First-principles data

At the PBEsol level, 3C-GaP shows a bulk modulus of 85 GPa. Experiment gives GaP (F-43m) a bulk modulus of 88.2 GPa (300 K, from measured elastic constants).